DFT results

monoclinic TaP₂ (space group C2/m) by DFT-r2SCAN → volume 15.9 Å³ per atom
monoclinic Nb₂V₂N₅ (space group C2/m) by DFT-r2SCAN → volume 10.5 Å³ per atom
rocksalt AgI by r2SCAN+rVV10 → volume 28.0 Å³ per atom; vs experimental value: AgI (P6mm): volume 34.45 Å³/atom (diffraction)
hexagonal CaAlSi (space group P6₃/mmc), spin polarization neglected by DFT-r2SCAN → volume 22.1 Å³ per atom
hexagonal LuIr₃B₄ (space group P6₃/m) by DFT-r2SCAN → volume 11.1 Å³ per atom
tetragonal SrCrO₄ (space group I4₁/a) by r2SCAN+rVV10 → volume 13.6 Å³ per atom; vs experimental value: SrCrO4 (P21/c): volume 14.26 Å³/atom (diffraction)
monoclinic Pb3(PO4)2 (space group C2/c) by DFT-r2SCAN → volume 14.3 Å³ per atom; vs experimental value: volume 13.94 Å³/atom (298 K, diffraction)
rhombohedral TiV₂Ru₅Ge₂ (space group R3m) by DFT-r2SCAN → volume 13.6 Å³ per atom
TlNbO4 (space group P2/c) by DFT-r2SCAN → volume 12.8 Å³ per atom
tetragonal LaRh₂B₂C (space group I4/mmm) by DFT-r2SCAN → volume 13.0 Å³ per atom
trigonal Ac₂TeO₆ (space group P321) by DFT-r2SCAN → volume 15.7 Å³ per atom
L12 YPd₃ (space group Pm-3m) by DFT-r2SCAN → volume 17.2 Å³ per atom; vs experimental value: volume 16.83 Å³/atom (diffraction)